1. CsCuBr₃ (cesium copper tribromide) (Pm3̄m, cubic): r2SCAN crystallographic density D_x 5.11 g/cm^3, formation energy with respect to competing phases 38 meV per atom, cohesion energy 2.79 eV/atom, DOS at E_F 0.35 per eV per atom
2. Hf₂CuN₃ (Cmc2₁, orthorhombic): HSE06 V/N 14 Å3/atom
3. Nb₃Zr (Pm3̄n, cubic): r2SCAN crystallographic density D_x 7.88 g/cm^3, formation energy with respect to competing phases 152 meV per atom, cohesion energy 6.09 eV/atom, DOS at E_F 1.44 per eV per atom
4. SrAlO(BO3) (P212121): r2SCAN V/N 11 Å3/atom
5. FeMn₅O₈ (I4̄m2, tetragonal): r2SCAN net spin moment 0.5 μB per atom
6. Na₂H₂S₃O₁₀F₂ (P2₁2₁2, orthorhombic): r2SCAN+rVV10 V/N 13 Å3/atom
7. cryolite-type TiNa₃F₆: r2SCAN V/N 13 Å3/atom
8. IrNa₂H₇ (Cmcm, orthorhombic), species: H2: r2SCAN mean ΔE for complete H₂ loss 1.05 eV per molecule, relative mass loss Δm/m_0 on full H₂ removal 2.88 %
9. MgAl₂S₄ (magnesium thioaluminate) (I4̄, tetragonal): HSE06 calculated E_gap 4.4 eV [experiment: MgAl2S4 (Pnma): optical gap = 4.33 eV (at 13 K, by optical absorption, on a single crystal)]
10. Sn₂NiGd₂Li₃ (Pn3̄m, cubic): r2SCAN maximum local moment m_max 7.19 μB, volume magnetization μ_0M 0.00 T, absolute spin polarisation at the Fermi level 0.0 %, energy advantage of parallel spin alignment over the best alternative arrangement -37 meV per magnetic atom
11. AuInPb (F-43m): r2SCAN net spin moment 0.0 μB per atom
12. AgKF₂ (Fd3̄m, cubic): r2SCAN+rVV10 E_form -2.0 eV/atom
13. Ti₃YBa₂O₈ (P4/mmm, tetragonal): r2SCAN (remark: the magnetic order is undecided) net spin moment 0.0 μB per atom
14. Mg₃Tl₂Te₄ (P4₂/nnm, tetragonal): r2SCAN+rVV10 crystallographic density D_x 5.57 g/cm^3, formation energy with respect to competing phases 68 meV per atom, cohesion energy 2.97 eV/atom
15. Ca2Zn15Ge2 (R-3m): r2SCAN crystallographic density D_x 6.52 g/cm^3, formation energy with respect to competing phases 71 meV per atom, cohesion energy 1.96 eV/atom, DOS at E_F 0.24 per eV per atom
16. Cu2MgTiO4 (C2/c): r2SCAN V/N 11 Å3/atom
17. Be3As2 (I-42d): diffusion Monte Carlo on cohesion (with LDA's fixed nodes, against r2SCAN+rVV10) DMC correction to the cohesive energy -0.40 eV/atom
18. TiCa₂O₄ (Fd3̄m, cubic), (100) slab: r2SCAN surface formation energy 0.9 J m⁻²
19. Sc₂LiCl₆ (P4₂/mnm, tetragonal): r2SCAN (remark: the magnetic order is undecided) net spin moment 0.1 μB per atom
20. NpTe₂ (P4/nmm, tetragonal): r2SCAN+rVV10 bulk modulus B 60 GPa
21. LuHfFe3Co (R3m): r2SCAN E_form -0.2 eV/atom
22. Bi2CdS4 (I-42d): HSE06 calculated E_gap 1.4 eV
23. Co2PdF6 (P-31m): r2SCAN+U crystallographic density D_x 5.07 g/cm^3, formation energy with respect to competing phases 18 meV per atom
24. NbAgCs₂S₄ (Fddd, orthorhombic): r2SCAN+rVV10 V/N 32 Å3/atom [experiment: volume = 32.21 Å³/atom (diffraction)]
25. La₂LiAsO₆ (R3̄, rhombohedral): G₀W₀@r2SCAN calculated difference between the direct and fundamental G0W0 band gaps without excitonic effects 0.24 eV
26. VTiF₆ (P4/mcc, tetragonal): r2SCAN+rVV10 (remark: the magnetic order is undecided) maximum local moment m_max 1.78 μB, volume magnetization μ_0M 0.31 T, absolute spin polarisation at the Fermi level 100 %, energy advantage of parallel spin alignment over the best alternative arrangement 3 meV per magnetic atom
27. SiH2Cl2 (Cmcm): r2SCAN+D4 crystallographic density D_x 1.60 g/cm^3, formation energy with respect to competing phases 1 meV per atom
28. wurtzite MgS (P63mc), gap: HSE06, wavelength: 589, thickness: 500: r2SCAN with independent particles and HSE06's gap high-frequency dielectric constant ε_∞ in the independent-particle approximation 3.87 [experiment: MgS (rock-salt, Fm-3m): electronic permittivity = 5.11]
29. AlLi₃SiO₅ (Pna2₁, orthorhombic): diffusion Monte Carlo on cohesion (with LDA's fixed nodes, against r2SCAN) DMC correction to the cohesive energy 0.04 eV/atom
30. TiNa₂Cs₂Te₄ (P4₂/mcm, tetragonal): HSE06 calculated minimum vertical gap between the valence and conduction bands 2.17 eV
31. Ga₄Co₄Ge (R3̄m, rhombohedral): r2SCAN net spin moment 0.0 μB per atom
32. Ba2Eu2Sb2O (I4/mmm): r2SCAN+rVV10 V/N 32 Å3/atom